DFT results

With PET-OMAD-S+D3(BJ) (machine-learned potential), we obtain for SiSSe in P21/c a volume per atom of 22.6 A^3/atom.
With PBEsol, we obtain for Y5Mo2O12 in C2/m a volume per atom of 12.9 A^3/atom. Measurements on it find a volume of 13.10 Å³/atom (diffraction).
With PET-OMAD-S (machine-learned potential), we obtain for orthorhombic ZnWSe4 in No. 18 a volume per atom of 21.9 A^3/atom.
Calculations on tetragonal In3GaN4 in No. 121 with r²SCAN yield a volume per atom of 14.5 A^3/atom.
Calculations on rhombohedral Ta2Co3NiSi6 in No. 160 (at 12 GPa) with PBEsol yield a volume per atom of 13.0 A^3/atom.
With PBEsol, we obtain for 211 MAX phase V2AlC a volume per atom of 11.7 A^3/atom.
With PBEsol, we obtain for monoclinic Cr3Pd7 in No. 12 (ferromagnetic (010) sheets with alternating magnetization) a volume per atom of 14.0 A^3/atom.
With HSE06, we obtain for HgS in Pm-3m a volume per atom of 20.1 A^3/atom. In experiments on HgS (F-43m), the volume is 25.05 Å³/atom (diffraction).
With PET-OMat-S (machine-learned potential), we obtain for rhombohedral Na2LiCu3Ge6 in No. 155 a volume per atom of 21.7 A^3/atom.
With HSE06+D3(BJ), we obtain for orthorhombic VW3S4Se4 in No. 44 a volume per atom of 17.7 A^3/atom.
With SevenNet-l3i5 (machine-learned potential), we obtain for ScIn2Se4 in Imma a volume per atom of 27.9 A^3/atom.
Calculations on rhombohedral LiTaO3 in No. 167 with PET-OMat-S (machine-learned potential) yield a volume per atom of 10.9 A^3/atom. Experimentally, LiTaO3 (R3c) has a volume of 10.56 Å³/atom (diffraction).